DFT results

Formula, Space group, Case, Theory, Result, experiment
Ba₂RaSb₂, "Pnma, orthorhombic", -, r2SCAN+rVV10, decomposition energy for release of solid Sb 2.34 eV per Sb atom, -
BeB₂C₂, "Pnma, orthorhombic", -, r²SCAN, theoretical band gap 0.00 eV, -
MnSiO₄, "C2/m, monoclinic", -, r2SCAN+U, maximum local magnetic moment 2.59 Bohr magnetons; spontaneous magnetization 0.00 T; E(lowest non-FM order) − E(FM) -4 meV per magnetic atom, -
VNiSi, Pnma, no spin, r²SCAN, ρ 6.38 g/cm³; crystal binding energy relative to isolated atoms 5.27 eV atom⁻¹; N(E_F) 0.815 per eV per atom, -
ThLu₂SrO₆, "P-3m1, trigonal", -, r²SCAN, formation enthalpy -3.67 eV atom⁻¹, -
PtSc, "P6₃/mmc, hexagonal", -, PBE, average volume per atom 20.3 Å3/atom, PtSc (Pm-3m): volume 17.48 Å³/atom (diffraction)
ZnFe₂P₂, "P-4m2, tetragonal", -, r2SCAN+rVV10, formation enthalpy -0.18 eV atom⁻¹, -
IrNiCa₂O₆, "C2/m, monoclinic", -, r²SCAN, net magnetization 0.00 Bohr magnetons per atom, -
chloryl fluoride (ClO₂F), "P2₁2₁2₁, orthorhombic", -, r2SCAN+rVV10, net magnetization 0.00 Bohr magnetons per atom, -
Y2CoTiO6, P21/c, -, r2SCAN+U, average volume per atom 11.4 Å3/atom, -
strontium molybdate(IV) (SrMoO₃), "P-1, triclinic", -, r2SCAN+U, average volume per atom 12.8 Å3/atom, -
Ti₂EuNaO₆, "Cm, monoclinic", -, r²SCAN, ρ 5.40 g/cm³; decomposition energy ΔE_d (compound minus competing phases) 24 meV/atom; crystal binding energy relative to isolated atoms 6.09 eV atom⁻¹, -